Calculated properties

* CuGaSi$_2$N$_4$ (Pc): r²SCAN+rVV10 B$_0$ 228 GPa
* MgTi$_4$N$_5$ (I4/m): PBEsol B$_0$ 273 GPa
* GePoO$_4$ (I4$_1$/a): r²SCAN B$_0$ 189 GPa
* SrPt$_2$Ge$_2$ (P2$_1$/c): r²SCAN B$_0$ 110 GPa
* RbSnGe2As3 (Pnma): r²SCAN B$_0$ 17 GPa
* La$_4$IrO$_7$ (C2/m): r²SCAN B$_0$ 126 GPa
* MoRu3B8 (Pmm2): r²SCAN B$_0$ 309 GPa
* LaDyTi$_2$O$_5$S$_2$ (C2/m): r²SCAN B$_0$ 115 GPa
* CaCuO2 (Cmcm): r²SCAN+U B$_0$ 126 GPa [measured: CaCuO2 (P4/mmm): bulk modulus = 96 GPa]
* KCu$_2$Au$_3$ (P6/mmm): r²SCAN B$_0$ 90 GPa
* MgIn$_2$N$_2$ (R$\bar{3}$m): r²SCAN+rVV10 B$_0$ 118 GPa
* Sr3(AsO4)2 (R-3m): r²SCAN B$_0$ 92 GPa
* Sc$_2$ZrN$_3$ (P$\bar{3}$m1): r²SCAN B$_0$ 228 GPa
* HfSn$_2$O$_6$ (Pnnm): r²SCAN B$_0$ 214 GPa
* PdPt$_4$S$_5$ (Cccm): r²SCAN B$_0$ 136 GPa
* Ca9Sn3Si4O16I8 (P1): r²SCAN+rVV10 B$_0$ 37 GPa
* Dy9H11S8 (R-3m): r²SCAN+rVV10 B$_0$ 96 GPa
* LaNiP (P6$_3$/mmc): r²SCAN B$_0$ 114 GPa
* SrNbO$_3$ (Imma): r²SCAN B$_0$ 177 GPa
* AgZnPS$_4$ (I$\bar{4}$): r²SCAN+rVV10 B$_0$ 43 GPa
* Li$_2$Zr$_2$Rh$_2$TlBi (I$\bar{4}$2d): r²SCAN B$_0$ 123 GPa
* K$_3$Tc$_4$O$_{12}$ (Im$\bar{3}$m): r²SCAN+rVV10 B$_0$ 219 GPa
* InGaAsP (I2$_1$2$_1$2$_1$): r²SCAN B$_0$ 70 GPa
* CaPtTe2Cl2 (P-3m1): r²SCAN+rVV10 B$_0$ 26 GPa